Calculated properties

We ran PET-OMat-S+D3(BJ) (machine-learned potential) on ordered Zr0.5Ti0.5S2Br2 [C2, monoclinic] and found that its heat of formation is -1.3 eV per atom.
When CdGeAs2 [C2, monoclinic] is calculated with optB88-vdW, the average volume per atom is 27 Å^3/atom.
When HfWO5 [Amm2, orthorhombic] is calculated with HSE06, the calculated minimum direct energy gap is 1.373 eV.
When Ru2Ge [P-62m, hexagonal] is calculated with PBEsol, the minimum optical phonon frequency ω_min at the Γ point (imaginary modes negative) is 61.69 cm⁻¹.
We ran vdW-DF2 on In2CdF4 [I4/mmm, tetragonal] and found that its minimum optical phonon frequency ω_min at the Γ point (imaginary modes negative) is 42.42 cm⁻¹.
Measurements on unstrained Zr3N4 (I-43d) find a volume of 10.94 Å³/atom (diffraction). When c-Zr3N4 [I-43d, cubic] (-0.5% biaxial strain in the (110) plane) is calculated with r2SCAN, the average volume per atom is 11 Å^3/atom.
When LuPdAs [Pnma, orthorhombic] is calculated with PBEsol, the isotropic aggregate V_S is 2.375 km s⁻¹ and the Debye temperature from elastic wave velocities is 302.2 K.
When Sr4HfPbO8 [P2/m] is calculated with MACE-MPA-0 (machine-learned potential), the bulk modulus K is 102 GPa.